DFT results

## FeF4 (I41md)
HSE06 results
calculated minimum direct energy gap: 3.74 eV
crystal density: 3.42 g/cc
energy relative to the most stable decomposition products: 98 meV atom⁻¹

## ZnAlAsSe (#25)
HSE06 results
calculated minimum direct energy gap: 1.93 eV
calculated Eg (with SOC): 1.89 eV

## Lu3MgAs3Te (I-43m)
HSE06 results
calculated minimum direct energy gap: 0.13 eV

## stetindite (CeSiO4)
HSE06 results
calculated minimum direct energy gap: 3.39 eV
calculated Eg (with SOC): 3.24 eV
crystal density: 5.14 g/cc
energy relative to the most stable decomposition products: 23 meV atom⁻¹

## mullite-type Bi2Ga4O9
HSE06 results
calculated minimum direct energy gap: 4.28 eV
experimental value: band gap 2.75 eV (powder)

## Ag2MgGeTe4 (I-4)
r2SCAN results
calculated minimum direct energy gap: 0.65 eV

## CsRb3Te3S3 (#1)
r2SCAN+rVV10 results
calculated minimum direct energy gap: 1.29 eV

## Tl2PdSe2 (#36)
HSE06 results
calculated minimum direct energy gap: 1.06 eV